HISS gives La2Pt3NiIn2(11-20) surface (space group P3m1) (d_slab = 9.1 Å) a calculated bandgap of 0.00 eV.
HSE06 hybrid DFT gives ordered Ga0.5Al0.5Bi(11-20) surface (space group R3m) (d_slab = 9.0 Å) (remark: doubtful: it includes the strain energy of another functional's geometry) a surface energy σ of 0.39 J m⁻².
r²SCAN+SOC predicts that Mo15Si2Sb10 (space group Cm) (short dopant–dopant distance) has a near-Fermi-level density of states (DOS, window half-width ≈ 0.4 eV) of 0.522 states/eV per atom.
r2SCAN meta-GGA gives CsKUBr6 (space group F-43m) (remark: doubtful) a near-Fermi-level density of states (DOS, window half-width ≈ 0.4 eV) of 0.600 states/eV per atom and a DOS spin polarization near EF of 100 %.
vdW-DF-C09 predicts that Cd2Zn4S2TeSe3 (space group Cm) has an enthalpy of mixing ΔH_mix from the P3m1 end members CdZn2STe2 and CdZn2SSe2 of 4.441 meV atom⁻¹.
HSE06 hybrid DFT predicts that a Tl-for-Al substitution (site 2 of 4) in Sr3MgAl8 (space group R3m) (1/32 substitution) has a substitution energy of 0.16 eV.
HSE06 hybrid DFT gives ZrTiN (space group C2/m) (remark: doubtful: it includes the strain energy of another functional's geometry) an E_form of -1.32 eV atom⁻¹.
HSE06 hybrid DFT predicts that ordered Sc0.25In0.25Ga0.5N (space group R-3m) has a calculated largest Eg near the Fermi energy of 2.559 eV and a calculated E_gap (HOMO-LUMO) of 2.559 eV.
DFT (PBEsol) predicts that MnFe8Co3Ni4 (space group P4mm) (remark: doubtful) has a bulk elastic modulus of 198 GPa.
DFT (PBEsol) predicts that a Fe-for-Al substitution in chalcopyrite CuAlS2 (space group I-42d) (1/8 substitution) has a substitution energy of 2.18 eV.
HSE06 hybrid DFT gives MnFe3Ni2 (space group P4mm) a net spin moment of 2.48 μ_B/atom.
r²SCAN+SOC predicts that a neutral Bi vacancy in Bi3Se3O (space group P63/m) (28-atom host supercell, chemical potentials taken from the elemental phases) (remark: doubtful: it includes the strain energy of another functional's geometry) has a defect formation enthalpy ΔHf of 0.41 eV.
r2SCAN meta-GGA predicts that an In-for-Zn substitution in Cu2ZnGaTe4 (space group I-42m) (1/4 substitution) has a lattice constant a of 6.007 angstrom, a lattice constant c of 12.15 angstrom, a mean dopant–neighbour distance over the 4 closest atoms of 2.799 angstrom and a volumetric strain based on volume per atom of 1.648 %.
HISS gives neutral Ga on the In site (site 2 of 2) in ordered Sc0.375In0.375Ga0.25N (space group C2/m) (periodic cell with 48 atoms) a calculated largest Eg near the Fermi energy of 3.055 eV and a calculated E_gap (HOMO-LUMO) of 3.055 eV.
PET-MAD-S 1.6+D3(BJ) (machine-learned potential) predicts that Cs2Sb (space group Pnma) has an E_form of -0.59 eV atom⁻¹.
HSE06 hybrid DFT predicts that a neutral Te vacancy in a sheet of ordered W0.5Mo0.5SeTe (periodic cell with 36 atoms) (remark: doubtful) has an electron affinity of 3.94 eV.
DFT (PBEsol) predicts that TiPo(10-10) surface (space group P63/mmc) (d_slab = 6.5 Å) has a surface energy σ of 0.23 J m⁻².
OFR2 predicts that ordered AuN2Te0.5Se0.5 (space group P1) has a directionally averaged hole effective mass (harmonic mean) of 1.699 mₑ.
HSE06 hybrid DFT gives Ag2GeS3(100) surface (space group Imm2) (d_slab = 7.6 Å) a calculated bandgap of 2.41 eV. When bulk Ag2GeS3 (Cmc21) is measured, the band gap is 2.04 eV (powder, UV-vis diffuse reflectance).
MACE-MPA-0 (machine-learned potential) predicts that Ni5Ge (space group Cmmm) (remark: without LO-TO splitting) has a maximum zone-center phonon frequency (no LO-TO splitting) of 253 cm^-1.
MS-B86bl predicts that Sr2P(001) surface (space group Fd-3m) (d_slab = 12.5 Å) (remark: doubtful: it includes the strain energy of another functional's geometry) has a surface energy σ of 0.38 J m⁻².
HSEsol predicts that HfCu2(10-11) surface (space group P6/mmm) (d_slab = 6.7 Å) has an E_vac − EF of 3.95 eV.
DFT (PBEsol) predicts that In2GaNSb2(11-20) surface (space group P3m1) (d_slab = 6.2 Å) has an ionization potential of 4.63 eV.
DFT-LDA gives Rb2MnHgCl6(100) surface (space group Fm-3m) (d_slab = 14.4 Å) (remark: not the ground state) a net spin moment of 0.50 μ_B/atom.